Bi2SnTe4 (space group I-4m2), [001] axis strained uniaxially by -0.5%; HSEsol; theoretical energy gap: 0.00 eV
Ta2LiAgO6 (space group Cmmm), under an applied pressure of 12 GPa; HSE06@PBE; theoretical energy gap: 3.18 eV
ZB InP, biaxially strained by +2.4% in the (110) plane, cell otherwise fixed; GLLB-SC; theoretical energy gap: 0.73 eV; vs experiment: unstrained InP (F-43m): band gap 1.42 eV
Na2O (space group Pn-3m); WC; theoretical energy gap: 0.66 eV
Mn4SeTe3 (space group P4mm); LDA; theoretical energy gap: 0.41 eV
Cd3MgSe3Te (space group P3m1); PBEsol; theoretical energy gap: 0.60 eV
rutile ZnF2 (space group P42/mnm), [001] axis strained uniaxially by +3%; HSE06@PBE; theoretical energy gap: 5.84 eV; vs experiment: unstrained ZnF2 (P42/mnm): band gap 7.0 eV
SnGe3HfSiN8 (space group Pm); PBE0@PBE; theoretical energy gap: 3.41 eV
CdRbBr3 (space group Pm-3m); PBE0; theoretical energy gap: 2.43 eV
ZnCdMgO3 (space group P3m1), [0001] axis strained uniaxially by +4.5%; PBE; theoretical energy gap: 0.39 eV
CrSr2N3 (space group P-1), under an applied pressure of 3 GPa; r2SCAN; theoretical energy gap: 0.89 eV
NaAgLi2H8N4 (space group C2), +1.2% uniaxial strain along [001]; HSE06@PBE; theoretical energy gap: 3.49 eV
Cs2In2Br3F3 (space group R3m); LDA; theoretical energy gap: 2.33 eV
MoWO6 (space group Imma), biaxially strained by +1.5% in the (001) plane; HSE06@PBE; theoretical energy gap: 1.77 eV
Re2GaCsO6 (space group P4/mmm), biaxially strained by -1% in the (001) plane; PBEsol; theoretical energy gap: 0.00 eV
AlInSb2 (space group I-42d), biaxially strained by +3% in the (001) plane, cell otherwise fixed; PW91 (remark: doubtful: the gap is so narrow that the bands may be crossed or inverted); theoretical energy gap: 0.08 eV
GaIn3Se4 (space group Cm); HSE06@PBE; theoretical energy gap: 0.87 eV
wurtzite AlN (space group P63mc), biaxially strained by +1.5% in the (0001) plane; GW (G0W0@PBE); theoretical energy gap: 5.68 eV; vs experiment: unstrained AlN (wurtzite, P63mc): band gap 6.28 eV (300 K)
ScGa2AlO6 (space group R3), +1.5% biaxial strain in the (0001) plane; HSEsol; theoretical energy gap: 5.04 eV
rock-salt MgS (space group Fm-3m); GW (G0W0@PBE); theoretical energy gap: 4.26 eV
MnCs2Te2 (space group Ibam), uniaxial ε_[010] = -4.5%, ε⊥ = 0; HSE06; theoretical energy gap: 2.72 eV
GaIn3As4 (space group R3m); HSE06+D3(BJ)-ATM; theoretical energy gap: 0.35 eV; vs experiment: GaIn3As4 (alloy, F-43m): band gap 0.57 eV (13 K, photoluminescence)
MoW3S8 (space group Imm2), biaxially strained by -0.8% in the (010) plane; PBE+D3(BJ); theoretical energy gap: 0.86 eV; vs experiment: Mo0.25W0.75S2 (alloy, P63/mmc): band gap 2.27 eV (1 layer, 300 K, scanning tunnelling spectroscopy)
K3AgO2 (space group Pn-3m), at 4 GPa; HSE06@PBE; theoretical energy gap: 1.54 eV